C15 RbBi2
functional: HSE06+D3
average volume per atom: 34.5 Å3/atom

rocksalt barium sulfide, geometry from r2SCAN plus rVV10 nonlocal correlation
functional: r²SCAN+rVV10 with independent particles and G0W0's gap, at long wavelengths
n: 2.02
n_max − n_min: 0.000
measured: refractive index 2.155 (at 589 nm, 298 K)

A15 Nb3Al (Pm-3n)
functional: r²SCAN+D3
spin moment at the Nb site: 0.00 μ_B

orthorhombic silicon diselenide (Ibam, #72)
functional: PBE0
average volume per atom: 35.7 Å3/atom
measured: volume 28.25 Å³/atom (diffraction)

rhombohedral cesium germanium trichloride
functional: r2SCAN
atomisation energy per atom: 3.23 eV atom⁻¹

titanium aluminum carbide 312 (P6_3/mmc, #194)
functional: MS2
ΔH_f: -0.84 eV atom⁻¹

lithium zinc phosphide (F-43m, #216), r²SCAN-relaxed geometry
functional: DD-r²SCANH with spin-orbit coupling
calculated band gap: 2.08 eV
measured: band gap 2.04 eV (half-Heusler)

wurtzite BeO (P63mc)
functional: vdW-DF2
ΔH_f: -3.10 eV atom⁻¹
measured: formation enthalpy -609.4 kJ/mol (bromellite, 298.15 K)

A15 Ti3Au
functional: r2SCAN
ΔH_f: -0.38 eV atom⁻¹

BaHgSe2 (Pmc2_1, #26)
functional: HSE06
ΔH_f: -1.33 eV atom⁻¹

CsCl-type cesium iodide (Pm-3m, #221)
functional: revPBE+D3
zone-center TO phonon frequency: 54.3 cm-1
measured: zone-centre TO phonon 62 cm⁻¹ (infrared reflectivity oscillator fit)

(NH4)6Sb4(SO4)3F12 (P3)
functional: RPBE
remark: it relaxed far from the starting structure
unit-cell parameter a: 18.470 Å
unit-cell parameter c: 7.906 Å
measured: a = 17.104, c = 7.543 Å (trigonal, single crystal, 298 K, X-ray diffraction)

cubic titanium carbide
functional: LAK
ΔH_f: -0.86 eV atom⁻¹
measured: formation enthalpy -184.1 kJ/mol (298.15 K, oxygen bomb calorimetry)

K (Im-3m)
functional: PBE+D3
average volume per atom: 68.8 Å3/atom
measured: volume 75.62 Å³/atom (diffraction)

potassium magnesium carbonate (R-3m, #166)
functional: r²SCAN0
unit-cell parameter a: 5.121 Å
unit-cell parameter c: 17.179 Å
measured: a = 5.154, c = 17.288 Å (single crystal, synchrotron single-crystal XRD)

auricupride (Cu3Au)
functional: HSE06+D3
Θ_D: 304 K
measured: Debye temperature 285 K (ordered L1_2, calorimetric)

monoclinic neodymium phosphate, geometry from r2SCAN plus rVV10 nonlocal correlation
functional: r2SCAN
remark: of the electrons alone, at long wavelengths
n: 1.82
n_max − n_min: 0.0678
measured: refractive index 1.86 (monazite, at 589 nm, greatest principal value, natural mineral)

Tl2Cu2SnS4 (Ibam, #72), r²SCAN-relaxed geometry
functional: HLE17
calculated band gap: 0.90 eV
measured: band gap 1.4 eV (powder)

Cs2In2(Te4O10)(TeO3)2 (P-1)
functional: r²SCAN0
calculated band gap: 5.47 eV

Cs5P5Se12 (P-4, #81)
functional: PBE0
ΔH_f: -0.71 eV atom⁻¹

tetragonal sodium thiophosphate
functional: LAK
remark: without LO-TO splitting
highest phonon wavenumber at q = 0 (without LO–TO splitting): 568 cm-1
measured: highest zone-centre phonon 570 cm⁻¹ (powder, 100 K, Raman)

Li3NiCoMnO6 (C2)
functional: HSE06
ΔH_f: -1.81 eV atom⁻¹

Bi2Ge3O9 (P6_3/m, #176)
functional: vdW-DF-cx
ΔH_f: -1.58 eV atom⁻¹

tetragonal bismuth chloride oxide, geometry from r2SCAN plus rVV10 nonlocal correlation
functional: LC-ωPBE
calculated band gap: 8.33 eV
measured: band gap 3.2 eV (indirect)